Computed values

According to r2SCAN, LiSr2Si3 (space group Fddd) has an average vacancy-set energy of 1.31 eV. At the HSE06 level, monoclinic AgCuIn₂Te₂Se₂ (space group C2, No. 5) shows a theoretical direct gap E_g^dir of 0.78 eV. According to r2SCAN+rVV10, the (112) face of tetragonal La₁₆MgPd₁₅Sb₃₂ (space group I4̄2m, No. 121) has a γ_surf of 0.95 J m-2. At the r2SCAN, against HSE06's band edges level, Co replacing In in orthorhombic indium(II) sulfide (space group Pnnm, No. 58) shows a donor transition level below the conduction band minimum of 1.78 eV, an acceptor energy level E_A measured from the top of the valence band of 0.76 eV, a deepest defect level measured from the nearest band edge of 0.76 eV, a defect luminescence band maximum of 1.12 eV and a classical carrier capture barrier ΔE_b of 0.99 eV. According to HSE06, tetragonal bismuth oxyselenide (space group I4/mmm, No. 139) has a theoretical direct gap E_g^dir of 2.19 eV, a density ρ of 9.55 g cm⁻³ and an energy relative to the most stable decomposition products of -28 meV/atom. At the r2SCAN level, the (105) face of tetragonal Ce₂SnO₂ (space group I4/mmm, No. 139) (remark: perhaps lowered by a distortion) shows a γ_surf of 0.95 J m-2. According to r2SCANh, tetragonal europium(II) molybdate (space group I4₁/a, No. 88) has a mean atomic volume of 14.1 Å3/atom. At the r2SCAN level, the (101̄0) face of hexagonal Na₆ZnO₄ (space group P6₃mc, No. 186) shows a valence band maximum below the vacuum level of 2.69 eV. According to r2SCAN, orthorhombic Ti₂PdCu₂ (space group Immm, No. 71) has a bulk modulus of 152 GPa. At the r2SCAN level, the (101̄0) face of trigonal Sr₂PdSn₆ (space group P3̄m1, No. 164) shows a γ_surf of 0.43 J m-2. According to r2SCAN+rVV10, orthorhombic Th₂AgZnSi₂ (space group Pmm2, No. 25) has an E_form of -0.59 eV/atom. At the HSE06 level, zircon-type scandium orthovanadate (space group I4₁/amd, No. 141) shows a minimum anti-site pair energy of 5.42 eV. According to r2SCAN+rVV10, orthorhombic BaIn₄Se₇ (space group Pmn2₁, No. 31) has a bulk modulus of 25 GPa. At the r2SCAN level, monoclinic Fe₉Ir₃B₄ (space group Pm, No. 6) shows a maximum on-site magnetic moment of 2.78 μB, a μ_0M_s of 1.67 T, a modulus of the electron spin polarization P(E_F) of 51 % and an energy by which FM order is favored over the best competing order of 19 meV per magnetic atom. At the r2SCAN level, Sr2AlCrAsO3 (space group P4/nmm) shows a net spin moment of 0.00 Bohr magnetons per atom. At the r2SCAN level, monoclinic Ni₄Pb₃Si (space group P2₁/m, No. 11) shows a net spin moment of 0.00 Bohr magnetons per atom. According to r2SCAN, rhombohedral Zr₂CN (space group R3̄m, No. 166) has a surface energy of the most stable facet and termination in the N-rich limit of 1.63 J m-2 and a work function of the most stable termination of the lowest-energy surface in the N-rich limit of 2.75 eV. According to r2SCAN, monoclinic K₂Cu₂HfSe₄ (space group C2/m, No. 12) has a bulk modulus of 43 GPa. According to HSE06, monoclinic YAl₇N₈ (space group Cm, No. 8) has a theoretical VBM–CBM gap of 4.53 eV. According to evGW0, orthorhombic Zn₂GaO₂N (space group Cmc2₁, No. 36) has a theoretical VBM–CBM gap of 3.29 eV. At the RPBE level, the (10-10) surface of YCo3Ni2 (space group P6/mmm) shows a DFT (RPBE) adsorption energy for O* of -1.96 eV. At the r2SCAN level, hexagonal Sc₃CuAl₃Si₂ (space group P6̄2m, No. 189) shows a bulk modulus of 107 GPa. According to r2SCAN, the (213̄0) face of hexagonal CsMo₃S₃ (space group P6₃/m, No. 176) has a γ_surf of 0.24 J m-2. Measurements on Hf3TaFe8 (P63/mmc) find an ordered moment of 1.02 μB (for Fe, 2 K, neutron powder diffraction). At the r2SCAN level, Hf3TaFe8 (space group P3m1) shows a maximum on-site magnetic moment of 2.57 μB, a μ_0M_s of 1.04 T, a modulus of the electron spin polarization P(E_F) of 16 % and an energy by which FM order is favored over the best competing order of 46 meV per magnetic atom. According to QSGW, tetragonal MgGa₂SnN₄ (space group I4̄2m, No. 121) has a theoretical VBM–CBM gap of 3.42 eV. When AgBiS2 (phase not stated) is measured, the band gap is 0.9 eV (reflectivity). According to HSE06, orthorhombic silver bismuth sulphide (space group Pnma, No. 62) has a theoretical direct gap E_g^dir of 1.94 eV and a theoretical band gap including spin-orbit coupling of 1.42 eV. According to r2SCAN+rVV10, a neutral vacant Cd site in tetragonal Cd₃BeSe₄ (space group I4̄2m, No. 121) has a ΔM_tot per vacancy of 0.00 μB. When CsCuZrS3 (Cmcm) is measured, the band gap is 1.42 eV (diffuse reflectance). According to r2SCAN+rVV10, orthorhombic CsCuZrS₃ (space group Cmcm, No. 63) has a theoretical direct gap E_g^dir of 0.84 eV. At the r2SCAN level, orthorhombic Bi₂TiO₅ (space group Cmc2₁, No. 36) shows a density ρ of 7.52 g cm⁻³, an energy relative to the most stable decomposition products of 75 meV/atom and an atomization energy per atom of 4.94 eV/atom. According to the study of adsorption in HSE06 (starting from r2SCAN+rVV10's structures), the (110) surface of chalcopyrite CdSnP2 (space group I-42d) (slab: large) has an adsorption energy E_ads of CO calculated with the HSE06 hybrid functional of -0.55 eV. According to r2SCAN, cubic HfTaRu₂ (space group Fm3̄m, No. 225) has an E_form of -0.59 eV/atom. At the r2SCANh level, triclinic Bi₁₇ScIn₆O₃₆ (space group P1, No. 1) shows a net spin moment of 0.00 Bohr magnetons per atom.